First-principles data

Co3PdSiGe (space group #6)
functional: GGA-PBE
density of states within about 0.4 eV of the Fermi energy: 0.834 states/eV per atom
near-E_F spin polarization: -35.07 %
largest local spin magnetic moment μ_spin: 0.901 μB

MnPd (space group #12), at 3 GPa
functional: SCAN
net magnetic moment μ: 0.0 μB per atom

PbF4 (lead tetrafluoride) (space group #139)
functional: PBEsol+D3(BJ)
volume: 14 Å3/atom
expt.: volume = 14.48 Å³/atom (diffraction)

CuCl2 (copper(II) chloride) (space group #58), -1% (010) biaxial strain
functional: LDA
remark: doubtful
strain-induced change in total energy: 0.594 meV atom⁻¹
average in-plane normal stress (+ tensile, − compressive): -0.685 GPa

NaFeMnO4 (space group #74), under uniaxial strain of +1.5% in the [001] direction
functional: GGA-PBE
volume: 11 Å3/atom

CoNi3Ge2Si2 (space group #6), +3% (001) biaxial strain
functional: GGA-PBEsol
volume: 13 Å3/atom

cubic K2SiF6 (space group Fm-3m)
functional: GGA-PBEsol
volume: 15 Å3/atom
expt.: volume = 14.95 Å³/atom (298 K, diffraction)

GdNiO3 (gadolinium nickelate) (space group #221), at 3 GPa
functional: GGA-PBEsol
cell length a: 3.696 Å
density ρ: 8.677 g/cc
average nearest-neighbor distance ⟨d_NN⟩: 2.001 Å
mean bond length between the Gd site and its 12 nearest neighbours: 2.614 Å

LaAlO3 (space group I4/mcm), +3% uniaxial strain along [001], other dimensions held
functional: GGA-PBE
lowest zone-centre optic mode frequency (negative when imaginary): -44.19 cm^-1

Sb2Se2Te (space group #166), +2% (0001) biaxial strain
functional: PBE+D3(BJ)
cell length a: 4.191 Å
length of lattice vector c: 27.95 Å
density ρ: 6.200 g/cc
average nearest-neighbor distance ⟨d_NN⟩: 2.899 Å
d_min(Te–first shell): 3.148 Å
distance from Te to its farthest first-shell neighbor: 3.148 Å
expt.: unstrained Sb2Se2Te (tetradymite type, R-3m): a = 4.105 Å

LuGa3O6 (space group #8)
functional: GGA-PBE
mean bond length between the Lu site and its 4 nearest neighbours: 2.197 Å

InGaAl2Sb4 (space group #115), under uniaxial strain of +2% in the [110] direction
functional: GGA-PBE
cell length a: 4.506 Å
length of lattice vector c: 12.56 Å
density ρ: 4.726 g/cc
average nearest-neighbor distance ⟨d_NN⟩: 2.729 Å
d_min(Ga–first shell): 2.720 Å
distance from Ga to its farthest first-shell neighbor: 2.720 Å

ZnInPS (space group R3m)
functional: HSE06@PBE
calculated band gap: 1.6 eV

cubic cesium lead bromide, +1.5% (111) biaxial strain
functional: HSE06@PBE
calculated band gap: 1.9 eV

ordered Cd0.25Zn0.75Se (space group #38)
functional: GGA-PBE
effective mass of electrons: 0.08 m₀

Sn2Si3CGe4 (space group R3m)
functional: PET-OMAD-S (machine-learned potential)
ΔH_f: 0.3 eV atom⁻¹

ordered Ta0.5Nb0.5 (space group #65)
functional: revPBE
bulk modulus B_0: 182 GPa

ilmenite NaBiO3 (space group R-3)
functional: GGA-PBEsol
remark: doubtful
harmonic mean of the directional hole effective masses: 4.772 m₀

MnTaN2 (space group P-6m2)
functional: PET-OMat-S (machine-learned potential)
remark: not the ground state; without LO-TO splitting
top zone-centre optical mode: 528 cm^-1

CoAgAl (space group #6), at 2.5 GPa
functional: GGA-PBE
density of states within about 0.4 eV of the Fermi energy: 0.892 states/eV per atom
near-E_F spin polarization: -54.29 %
largest local spin magnetic moment μ_spin: 1.084 μB

β-silicon tetrabromide
functional: r²SCAN
harmonic mean of the directional hole effective masses: 2.527 m₀

LaBiCr2O6 (space group R3), at 5 GPa
functional: GGA-PBE
calculated band gap: 1.1 eV

K2MgF2Cl2 (space group I4/mmm)
functional: vdW-DF2
harmonic mean of the directional hole effective masses: 1.855 m₀

ordered W0.5Mo0.5O3 (space group #38), under uniaxial strain of -1.5% in the [010] direction
functional: GGA-PBE
calculated band gap: 1.3 eV

K3RbSeTe4 (space group #46)
functional: PBE0
remark: doubtful: it includes the strain energy of another functional's geometry
relative energy vs. R3m ordering: -0.970 meV atom⁻¹

CuIn2 (space group #38), at 1.5 GPa
functional: GGA-PBEsol
remark: doubtful
density of states within about 0.2 eV of the Fermi energy: 0.355 states/eV per atom

KInBrI (space group #160), at 1.5 GPa
functional: GGA-PBE
volume: 38 Å3/atom

Sn4GeS3Te2 (space group #160), -1% (0001) biaxial strain
functional: PET-OMAD-S (machine-learned potential)
volume: 25 Å3/atom

NiCoO2 (space group #166), using the PtCoO2 cell parameters
functional: LDA
calculated band gap: 0.0 eV

NaMgAs (space group #129), (001) biaxial strain, ε_∥ = +2.4%, ε_⊥ = 0
functional: GGA-PBE
remark: without LO-TO splitting
top zone-centre optical mode: 289 cm^-1

Er4NiAs (space group #124)
functional: GGA-PBE
ΔH_f: -0.6 eV atom⁻¹

2H-WS2 (space group P63/mmc)
functional: rVV10
volume: 19 Å3/atom
expt.: volume = 17.68 Å³/atom (diffraction)